## SrPd2Sn (space group C2/m)
PET-MAD-S 1.6 (machine-learned potential) results
atomic volume: 24.0 Å³/atom

## rhombohedral Br2 Ca1 Sr1 (space group R$\bar{3}$m), ε_[1$\bar{1}$00] = +3%, uniaxial
BLYP results
remark: without LO-TO splitting
highest Γ-point phonon frequency: 167 cm-1

## RbMg4P2Bi (space group R-3m)
PBEsol results
Θ$_{D}$ (elastic): 283.7 K

## trigonal Cu2 In2 Sb1 (space group P$\bar{3}$m1)
PBEsol results
remark: without LO-TO splitting
highest Γ-point phonon frequency: 152 cm-1

## tetragonal Al4 N1 P2 Sb1 (space group P$\bar{4}$m2)
PBEsol results
lowest ω$_{opt}$(Γ) (< 0 if imaginary): 58.04 cm-1

## monoclinic K3 La2 S6 Tb1 (space group C2/m)
PBEsol results
formation energy from the elements: -1.92 eV atom⁻¹

## Cs2CdZnF6 (space group Fm-3m)
CAM-B3LYP results
ν (Hill average): 0.301
v$_{L}$ (polycrystal): 4.482 km s⁻¹
transverse wave speed c$_{T}$ in a polycrystalline solid: 2.390 km s⁻¹
Θ$_{D}$ (elastic): 312.0 K

## cubic Ag4 Pd1 Sr1 (space group F$\bar{4}$3m)
optB86b-vdW results
formation energy from the elements: -0.18 eV atom⁻¹

## Hf$_{2}$CS MAX phase
SevenNet-l3i5 (machine-learned potential) results
formation energy from the elements: -1.38 eV atom⁻¹

## orthorhombic Zr$_{3}$N$_{4}$
r2SCAN results
formation energy from the elements: -1.81 eV atom⁻¹

## orthorhombic Cs1 Cu2 S4 V1 (space group Ama2)
HSE06 results
atomic volume: 25.1 Å³/atom

## BaSnO3 (space group R-3c), on the lattice of PbSnO3
r2SCAN results
static dielectric constant κ: 16.0
expt.: unstrained BaSnO3 (perovskite, Pm-3m): static permittivity = 17